Formula; Space group; System; Functional; Result; experimental value
Ag3Sb; Pmmn, No. 59; -; r²SCAN; E_form 0.04 eV/atom; formation enthalpy = 0.841 kJ/mol (extrapolated from 350–500 K, at 298 K, by a solid-state galvanic cell)
WBeO4N2; P6_3mc, No. 186; -; r2SCAN+rVV10; "E_ST(h⁺) 0.30 eV; ε_STH − ε_VBM 0.75 eV"; -
Pr3Si2; R-3, No. 148; -; PBEsol; "G-modulus 12 GPa; Young's modulus (Y) 34 GPa"; -
SnZrSr2Si2O10; P-1, No. 2; -; r²SCAN; K_0 120 GPa; -
PbUO4 (lead uranate); Pbcm, No. 57; -; r²SCAN; volume 15.3 Å3/atom; -
ZnRe6Mo2W3Hf6; C2, No. 5; -; r²SCAN; computed energy band gap 0.00 eV; -
Ti3NbVO11; P21/m; -; HSE06; "computed min. direct gap 3.00 eV; computed SOC-corrected band gap 2.30 eV"; -
Al5Ni8Mn7; R3m, No. 160; V_Mn^0 defect; r²SCAN; vacancy-induced change in total magnetic moment 3.46 μ_B; -